First-principles data

PBE gives OsSi in P63/mmc (started as wurtzite) a V/N of 17.6 Å3/atom. Measurements on OsSi (P213) find a volume of 13.22 Å³/atom (diffraction).

Buckingham (force field) gives anatase (titania) (uniaxially strained by +2% along [110], zero transverse strain) (remark: without LO-TO splitting) a maximum zone-center phonon frequency (no LO-TO splitting) of 785 cm-1. When unstrained TiO2 (anatase, I41/amd) is measured, the highest zone-centre phonon is 639 cm⁻¹ (powder, Raman).

PET-OMat-S (machine-learned potential) gives CuCo7 in P4/mmm a K0 of 179 GPa.

HSE06@PBE gives cubic Ba2ZrSnO6 in Fm-3m a calculated energy band gap of 6.05 eV. As measured, BaZr0.5Sn0.5O3 (alloy, Pm-3m) has a band gap of 4.2 eV (UV-vis diffuse reflectance at room temperature).

rev-vdW-DF2 predicts that monoclinic SnWS2Se2 in P2/m (at 4 GPa) has a DOS near EF (about ±0.2 eV) of 0.419 states/eV per atom.

PBEsol gives monoclinic Ta3VO10 in Pm (-3% (001) biaxial strain) a V/N of 12.9 Å3/atom.

MACE-MPA-0 (machine-learned potential) predicts that monoclinic CoPd3Ge2Si2 in Pm has a V/N of 14.7 Å3/atom.

PBE gives monoclinic Ag2PbGeS4 in C2/m a V/N of 20.3 Å3/atom.

PBE gives cubic platinum silicide (PtSi) in F-43m a V/N of 20.0 Å3/atom. As measured, PtSi (Pnma) has a volume of 14.79 Å³/atom (diffraction).

PBE gives trigonal CuZn3O4 in P3m1 (at the lattice parameters of CdZn3O4) a net spin moment of 0.07 Bohr magnetons per atom.

BLYP gives hexagonal AlCu in P-6m2 an enthalpy of formation of -0.13 eV per atom. When AlCu (C2/m) is measured, the formation enthalpy is -9.5 kcal/mol (298 K).

MACE-MPA-0 (machine-learned potential) gives Hf4PtSi3 in Pm a polycrystalline shear modulus in the Voigt-Reuss-Hill approximation of 77.58 GPa and an isotropic Young's modulus in the Voigt–Reuss–Hill (VRH) scheme of 199.3 GPa.

GW (G0W0 from PBE) predicts that tetragonal ScGaAl2N4 in P4mm has a calculated Eg (direct) of 1.992 eV.

revTPSS gives monoclinic BST50 (BaSrTi2O6) in Pm (+1.5% [100] uniaxial strain) a calculated Eg (direct) of 2.612 eV. Experimentally, BaSrTi2O6 (alloy, Pm-3m) has a smallest direct gap of 3.96 eV (film, optical transmittance).

LDA predicts that orthorhombic Y2Sc2InGa2N7 in Imm2 has a calculated Eg (direct) of 1.052 eV.

PBEsol predicts that monoclinic YIn3N4 in C2/m (remark: doubtful) has a reciprocal of the direction-averaged inverse hole effective mass of 0.493 mₑ.

r2SCAN gives hexagonal tungsten disilicide in P6_222 (+1.5% (10-10) biaxial strain) a V/N of 13.7 Å3/atom. When unstrained WSi2 (I4/mmm) is measured, the volume is 13.48 Å³/atom (diffraction).

PBE+D3(BJ) gives 2H-SnS2 in P-3m1 (-3.6% biaxial strain in the (0001) plane, other dimensions held) a strain energy of 32.12 meV per atom and a mean in-plane stress σ∥ (positive = tensile) of -6.785 GPa.

PBE gives orthorhombic In2Al2AsSb3 in Pmm2 a V/N of 31.7 Å3/atom.

r2SCAN predicts that rhombohedral magnesium silicon nitride (MgSiN2) in R-3m (remark: doubtful: it includes the strain energy of another functional's geometry) has an energy relative to the Pna21 phase of 290.8 meV per atom.

PET-OMat-S (machine-learned potential) gives Mn2ZnCoGe2 in P-6m2 an enthalpy of formation of -0.01 eV per atom.

LDA gives tetragonal TlInSe2 in I4/mcm (remark: doubtful: it includes the strain energy of another functional's geometry) an enthalpy of formation of -0.44 eV per atom.

MACE-MPA-0 (machine-learned potential) gives cubic NaBiHf2O6 in Fm-3m a V/N of 13.8 Å3/atom.

PBEsol gives monoclinic YScTa2O8 in P2 (+1.6% (001) biaxial strain) a calculated Eg (direct) of 4.128 eV.